Computed values

| Crystal | Symmetry | System | Functional | Remark | Result | expt. |
|---|---|---|---|---|---|---|
| AlN | Fm-3m | - | MACE-MPA-0 (machine-learned potential) | - | Θ_D (elastic) 1190 K | AlN (wurtzite, P63mc): Debye temperature = 1150 K |
| Ge3SSeTe | P3m1 | (11-20) biaxial strain, ε = -2.25% | PBE | - | strain energy per atom 6.201 meV/atom; mean in-plane stress (negative in compression) -1.949 GPa | - |
| Ga4SbP4As | R3m | at the lattice parameters of Ga4AlP4As | PBEsol | - | nearest-neighbor distance averaged over all atoms 2.329 angstrom; Sb-site bond length averaged over the 4 nearest neighbours 2.622 angstrom | - |
| InAl3As4 | Pm | - | PBE+D3(BJ) | - | calculated E_g (direct) 1.210 eV | - |
| TaTi2PtSi4 | Pmmm | - | PBE | - | density of states within about 0.2 eV of the Fermi energy 0.782 states/eV per atom | - |
| Li4NiZnSi2 | P-3m1 | - | PBE | - | magnetic moment per atom 0.00 μB per atom | - |
| t-Se | - | -0.75% [11-20] uniaxial strain | revPBE+D3 | without LO-TO splitting | maximum zone-center phonon frequency (no LO-TO splitting) 212 1/cm | unstrained Se (trigonal, P3121): highest zone-centre phonon = 233 cm⁻¹ (vibrational spectroscopy) |
| ilmenite-type CoTiO3 | - | - | r2SCAN | - | highest spin magnetic moment among all atomic sites 2.660 μ_B | ordered moment = 3.08 μB (ilmenite, for Co, 1.5 K, neutron powder diffraction) |
| NbWS4 | P-6m2 | (0001) biaxial strain, ε = -1% | PBE+D3(BJ) | - | lattice parameter along the a axis 3.194 angstrom; length of lattice vector c 12.03 angstrom; ρ 6.326 g/cm3; nearest-neighbor distance averaged over all atoms 2.429 angstrom; shortest W nearest-neighbour distance 2.414 angstrom; longest W bond length in the first coordination shell 2.414 angstrom | - |
| AlCuO2 | P6_3/mmc | at the lattice parameters of ScCuO2 | PBE | without LO-TO splitting | maximum zone-center phonon frequency (no LO-TO splitting) 644 1/cm | unstrained AlCuO2 (rhombohedral delafossite, R-3m): highest zone-centre phonon = 767.2 cm⁻¹ (Raman spectroscopy) |
| Mo2S2SeTe | P3m1 | under uniaxial strain of +2% in the [0001] direction, other dimensions fixed | PET-MAD-S 1.6+D3(BJ) (machine-learned potential) | - | minimum optical phonon frequency ω_min at the Γ point (imaginary modes negative) 25.06 1/cm | - |
| AlGaO3 | Pnma | - | HSE03 | - | calculated E_g (direct) 4.324 eV | AlGaO3 (alloy, R-3c): band gap = 6.45 eV (film, XPS energy-loss onset) |